Calculated properties

PBEsol on HSE06 bands with spin–orbit coupling run on Sc2InAlN4 (R-3m), -1% uniaxial strain along [0001] finished: μ_n (directional avg., T = 300 K) = 236.1 cm²/(V s), electron mobility μ_e in the loading direction at T = 300 K = 224.9 cm²/(V s), mean electron mobility transverse to the applied stress at 300 K = 241.7 cm²/(V s), hole mobility μ_h at 300 K (averaged over directions) = 134.1 cm²/(V s), hole mobility along the stress direction at 300 K = 259.3 cm²/(V s), μ_p (⊥ stress, avg., 300 K) = 71.54 cm²/(V s)
PBEsol on HSE06 bands with spin–orbit coupling run on GaAlN₂ (#8) finished: μ_n (directional avg., T = 300 K) = 993.9 cm²/(V s), hole mobility μ_h at 300 K (averaged over directions) = 87.93 cm²/(V s); vs experimental value: Al0.5Ga0.5N (alloy, P63mc): electron mobility = 33.6 cm²/(V s) (film, doped, 1.4e+18 carriers per cm³, 295 K, Hall mobility, van der Pauw Hall effect); Al0.5Ga0.5N (alloy, wurtzite, P63mc): hole mobility = 2.7 cm²/(V s) (film, 2.2e+17 carriers per cm³, p-type, Mg-doped, on AlN/sapphire template)
PBEsol on HSE06 bands with spin–orbit coupling run on LiBeAs (#186) finished: μ_n (directional avg., T = 300 K) = 95.85 cm²/(V s), electron mobility (⊥ c, 300 K) = 123.7 cm²/(V s), 300 K electron mobility along the crystallographic c-axis = 40.11 cm²/(V s), hole mobility μ_h at 300 K (averaged over directions) = 493.4 cm²/(V s), μ_h,ab (300 K) = 266.9 cm²/(V s), out-of-plane (c-axis) hole mobility at 300 K = 946.5 cm²/(V s)
PBEsol on HSE06 bands with spin–orbit coupling run on cubic GaN, -3% biaxial strain in the (110) plane finished: μ_n (directional avg., T = 300 K) = 1819 cm²/(V s), μ_n (∥ strain plane, avg., 300 K) = 1679 cm²/(V s), out-of-plane component of the electron mobility μ_n under in-plane strain (300 K) = 2098 cm²/(V s), hole mobility μ_h at 300 K (averaged over directions) = 152.0 cm²/(V s), hole mobility at 300 K averaged over directions in the strained plane = 207.5 cm²/(V s), hole drift mobility perpendicular to the plane of strain (T = 300 K) = 41.01 cm²/(V s); vs experimental value: GaN (zincblende, F-43m): hole mobility = 40 cm²/(V s) (8e+16 carriers per cm³, p-type, highest measured); unstrained GaN (β, F-43m): electron mobility = 760 cm²/(V s) (300 K, Hall mobility, relatively pure samples)
PBEsol on HSE06 bands with spin–orbit coupling run on defect chalcopyrite HgGa₂S₄ (#82) finished: μ_n (directional avg., T = 300 K) = 214.4 cm²/(V s), electron mobility (⊥ c, 300 K) = 228.8 cm²/(V s), 300 K electron mobility along the crystallographic c-axis = 185.7 cm²/(V s), hole mobility μ_h at 300 K (averaged over directions) = 10.98 cm²/(V s), μ_h,ab (300 K) = 11.01 cm²/(V s), out-of-plane (c-axis) hole mobility at 300 K = 10.93 cm²/(V s)
PBEsol on HSE06 bands with spin–orbit coupling run on GaAl3N4 (R3m), -2% biaxial strain in the (0001) plane finished: μ_n (directional avg., T = 300 K) = 492.7 cm²/(V s), μ_n (∥ strain plane, avg., 300 K) = 462.8 cm²/(V s), out-of-plane component of the electron mobility μ_n under in-plane strain (300 K) = 552.6 cm²/(V s), hole mobility μ_h at 300 K (averaged over directions) = 30.47 cm²/(V s), hole mobility at 300 K averaged over directions in the strained plane = 45.68 cm²/(V s), hole drift mobility perpendicular to the plane of strain (T = 300 K) = 0.051 cm²/(V s); vs experimental value: Al0.75Ga0.25N (alloy, P63mc): electron mobility = 26 cm²/(V s) (film, 5.6e+18 carriers per cm³, n-type, Si-doped)
PBEsol on HSE06 bands with spin–orbit coupling run on AlBN₂ (#115), +2.25% shear strain between [100] and [001] finished: μ_n (directional avg., T = 300 K) = 635.5 cm²/(V s), hole mobility μ_h at 300 K (averaged over directions) = 86.66 cm²/(V s)
PBEsol on HSE06 bands with spin–orbit coupling run on SiGe (#44) (remark: doubtful) finished: μ_n (directional avg., T = 300 K) = 4815 cm²/(V s), hole mobility μ_h at 300 K (averaged over directions) = 1706 cm²/(V s)
PBEsol on HSE06 bands with spin–orbit coupling run on 1T-HfS₂ (#164), +0.5% biaxial strain in the (0001) plane finished: μ_n (directional avg., T = 300 K) = 26.50 cm²/(V s), μ_n (∥ strain plane, avg., 300 K) = 34.51 cm²/(V s), out-of-plane component of the electron mobility μ_n under in-plane strain (300 K) = 10.48 cm²/(V s), hole mobility μ_h at 300 K (averaged over directions) = 21.18 cm²/(V s), hole mobility at 300 K averaged over directions in the strained plane = 8.820 cm²/(V s), hole drift mobility perpendicular to the plane of strain (T = 300 K) = 45.91 cm²/(V s)
PBEsol on HSE06 bands with spin–orbit coupling run on AgAlS₂ (#166) finished: μ_n (directional avg., T = 300 K) = 214.6 cm²/(V s), electron mobility (⊥ c, 300 K) = 213.7 cm²/(V s), 300 K electron mobility along the crystallographic c-axis = 216.5 cm²/(V s), hole mobility μ_h at 300 K (averaged over directions) = 34.75 cm²/(V s), μ_h,ab (300 K) = 40.31 cm²/(V s), out-of-plane (c-axis) hole mobility at 300 K = 23.64 cm²/(V s)
PBEsol on HSE06 bands with spin–orbit coupling run on wurtzite CdSe, at 2 GPa finished: μ_n (directional avg., T = 300 K) = 741.8 cm²/(V s), electron mobility (⊥ c, 300 K) = 745.2 cm²/(V s), 300 K electron mobility along the crystallographic c-axis = 734.9 cm²/(V s), hole mobility μ_h at 300 K (averaged over directions) = 44.23 cm²/(V s), μ_h,ab (300 K) = 48.19 cm²/(V s), out-of-plane (c-axis) hole mobility at 300 K = 36.32 cm²/(V s); vs experimental value: CdSe (P63mc): electron mobility = 650 cm²/(V s) (300 K, undoped); CdSe (P63mc) at ambient pressure: hole mobility = 75 cm²/(V s) (300 K), hole mobility = 50 cm²/(V s) (300 K); CdSe (hexagonal (α), P63mc) at ambient pressure: electron mobility = 650 cm²/(V s), hole mobility = 75 cm²/(V s)
PBEsol on HSE06 bands with spin–orbit coupling run on ZrPtGe (#216), -4.5% biaxial strain in the (001) plane finished: μ_n (directional avg., T = 300 K) = 51.33 cm²/(V s), μ_n (∥ strain plane, avg., 300 K) = 52.34 cm²/(V s), out-of-plane component of the electron mobility μ_n under in-plane strain (300 K) = 49.32 cm²/(V s), hole mobility μ_h at 300 K (averaged over directions) = 493.7 cm²/(V s), hole mobility at 300 K averaged over directions in the strained plane = 537.7 cm²/(V s), hole drift mobility perpendicular to the plane of strain (T = 300 K) = 405.8 cm²/(V s)
PBEsol on HSE06 bands with spin–orbit coupling run on InAlAsSb (Pmm2), at 1 GPa finished: μ_n (directional avg., T = 300 K) = 2914 cm²/(V s), hole mobility μ_h at 300 K (averaged over directions) = 681.8 cm²/(V s)
PBEsol on HSE06 bands with spin–orbit coupling run on NaAgO (Cmme) finished: μ_n (directional avg., T = 300 K) = 39.77 cm²/(V s), hole mobility μ_h at 300 K (averaged over directions) = 52.66 cm²/(V s)
PBEsol on HSE06 bands with spin–orbit coupling run on Be₂SSe (#115), at 3 GPa finished: μ_n (directional avg., T = 300 K) = 783.2 cm²/(V s), electron mobility (⊥ c, 300 K) = 667.8 cm²/(V s), 300 K electron mobility along the crystallographic c-axis = 1014 cm²/(V s), hole mobility μ_h at 300 K (averaged over directions) = 295.5 cm²/(V s), μ_h,ab (300 K) = 313.3 cm²/(V s), out-of-plane (c-axis) hole mobility at 300 K = 260.0 cm²/(V s)
PBEsol on HSE06 bands with spin–orbit coupling run on 2H-WS2 (P63/mmc), +3.6% shear strain between [0001] and [11-20] finished: μ_n (directional avg., T = 300 K) = 214.0 cm²/(V s), hole mobility μ_h at 300 K (averaged over directions) = 875.1 cm²/(V s)
PBEsol on HSE06 bands with spin–orbit coupling run on InAlN₂ (#160), -1.5% biaxial strain in the (10-10) plane finished: μ_n (directional avg., T = 300 K) = 1268 cm²/(V s), μ_n (∥ strain plane, avg., 300 K) = 1289 cm²/(V s), out-of-plane component of the electron mobility μ_n under in-plane strain (300 K) = 1226 cm²/(V s), hole mobility μ_h at 300 K (averaged over directions) = 83.80 cm²/(V s), hole mobility at 300 K averaged over directions in the strained plane = 103.3 cm²/(V s), hole drift mobility perpendicular to the plane of strain (T = 300 K) = 44.84 cm²/(V s)
PBEsol on HSE06 bands with spin–orbit coupling run on Y₂ScInN₄ (#65) (remark: doubtful) finished: μ_n (directional avg., T = 300 K) = 262.9 cm²/(V s)
PBEsol on HSE06 bands with spin–orbit coupling run on ScAgS₂ (#5) finished: μ_n (directional avg., T = 300 K) = 39.95 cm²/(V s), hole mobility μ_h at 300 K (averaged over directions) = 55.13 cm²/(V s)
PBEsol on HSE06 bands with spin–orbit coupling run on CdZnSSe (Pmm2), -1.2% biaxial strain in the (001) plane finished: μ_n (directional avg., T = 300 K) = 524.3 cm²/(V s), μ_n (∥ strain plane, avg., 300 K) = 524.4 cm²/(V s), out-of-plane component of the electron mobility μ_n under in-plane strain (300 K) = 524.0 cm²/(V s), hole mobility μ_h at 300 K (averaged over directions) = 64.25 cm²/(V s), hole mobility at 300 K averaged over directions in the strained plane = 74.30 cm²/(V s), hole drift mobility perpendicular to the plane of strain (T = 300 K) = 44.17 cm²/(V s)
PBEsol on HSE06 bands with spin–orbit coupling run on CdZnTe₂ (#156) finished: μ_n (directional avg., T = 300 K) = 1080 cm²/(V s), electron mobility (⊥ c, 300 K) = 1068 cm²/(V s), 300 K electron mobility along the crystallographic c-axis = 1104 cm²/(V s), hole mobility μ_h at 300 K (averaged over directions) = 145.7 cm²/(V s), μ_h,ab (300 K) = 184.8 cm²/(V s), out-of-plane (c-axis) hole mobility at 300 K = 67.61 cm²/(V s)
PBEsol on HSE06 bands with spin–orbit coupling run on BaP₃ (#12), +1% biaxial strain in the (100) plane finished: μ_n (directional avg., T = 300 K) = 68.39 cm²/(V s), μ_n (∥ strain plane, avg., 300 K) = 82.29 cm²/(V s), out-of-plane component of the electron mobility μ_n under in-plane strain (300 K) = 40.59 cm²/(V s), hole mobility μ_h at 300 K (averaged over directions) = 25.41 cm²/(V s), hole mobility at 300 K averaged over directions in the strained plane = 30.90 cm²/(V s), hole drift mobility perpendicular to the plane of strain (T = 300 K) = 14.44 cm²/(V s)
PBEsol on HSE06 bands with spin–orbit coupling run on SiC (P-6m2), -3% uniaxial strain along [0001] finished: μ_n (directional avg., T = 300 K) = 276.3 cm²/(V s), electron mobility μ_e in the loading direction at T = 300 K = 104.3 cm²/(V s), mean electron mobility transverse to the applied stress at 300 K = 362.2 cm²/(V s), hole mobility μ_h at 300 K (averaged over directions) = 76.34 cm²/(V s), hole mobility along the stress direction at 300 K = 41.38 cm²/(V s), μ_p (⊥ stress, avg., 300 K) = 93.82 cm²/(V s); vs experimental value: unstrained SiC (phase not stated): electron mobility = 1000 cm²/(V s), hole mobility = 115 cm²/(V s)
PBEsol on HSE06 bands with spin–orbit coupling run on InPOS3 (P1) finished: μ_n (directional avg., T = 300 K) = 45.59 cm²/(V s)